According to LC-ωPBE, NaCl-type NdN (on the r2SCAN structure) (remark: 4f levels left out) has a calculated E_g (direct) of 5.26 eV. According to revPBE, epsilon-Cu3Sn (space group Cmcm, No. 63) has a unit-cell edge length a of 5.584 Å, a b-axis lattice constant of 49.106 Å and a length of lattice vector c of 4.366 Å. In the lab, it shows a = 5.519, b = 47.768, c = 4.332 Å (293 K, diffraction, on the paper's own axes). At the BEEF-vdW level, K2Ce(PO4)2 (space group I41/amd, No. 141) shows a volume of 16.7 Å³ per atom. In experiments on it, the volume is 15.86 Å³/atom (diffraction). At the HSEsol level, zero-dimensional perovskite Cs4PbBr6 (space group R-3c) shows a calculated E_g (direct) of 4.65 eV. As measured, Cs4PbBr6 (R-3c) has an optical gap of 3.6 eV (powder, 295 K, diffuse reflectance). At the r2SCAN0 level, natrotantite (Na2Ta4O11) (on the r2SCAN structure) shows a calculated E_g (direct) of 6.25 eV. In the lab, it shows a smallest direct gap of 4.5 eV (powder, UV-vis diffuse reflectance). According to r2SCAN+rVV10, Ni2Mo3O8 (space group P63mc, No. 186) has an E_f of -1.86 eV/atom. At the PBE level, HoFeO3 perovskite shows a high-frequency dielectric constant of 11.8. According to r2SCAN0, KTiO(AsO4) (space group Pna21) has a unit-cell edge length a of 13.057 Å, a b-axis lattice constant of 6.544 Å and a length of lattice vector c of 10.709 Å. Experimentally, KTiO(AsO4) (Pna21) has a = 13.103, b = 6.558, c = 10.746 Å (293 K, diffraction, on the paper's own axes). At the rev-vdW-DF2 level, dwornikite (NiSO4·H2O) shows an elastic stiffness c33 of 99.1 GPa, an elastic stiffness c44 of 37.6 GPa and an elastic stiffness c66 of 23.9 GPa. At the BEEF-vdW level, Heusler Ru2TiSn (space group Fm-3m) shows a unit-cell edge length a of 6.309 Å. At the LDA level, Pd2MnSn (space group Fm-3m, No. 225) shows a unit-cell edge length a of 6.251 Å. When it is measured, a = 6.383 Å (polycrystal, X-ray diffraction). According to r2SCAN+D4, Tl2Cu2SnS4 (space group Ibam, No. 72) has an E_f of -0.42 eV/atom. At the LAK level, LaCuOTe (space group P4/nmm, No. 129) shows an E_f of -2.05 eV/atom. At the RPBE level, wolframite-type ZnWO4 (remark: it relaxed far from the starting structure) shows a top Γ-point phonon frequency ν_max with the long-range dipole-dipole (LO-TO) correction of 878 cm-1. According to OFR2, NaCl-type LuN has a unit-cell edge length a of 4.715 Å. Measurements on it find a = 4.766 Å (rock-salt). At the LAK level, 3R-ZrCl2 shows a unit-cell edge length a of 3.445 Å and a length of lattice vector c of 19.692 Å. When ZrCl2 (R3m) is measured, a = 3.38 Å (3-layer polytype).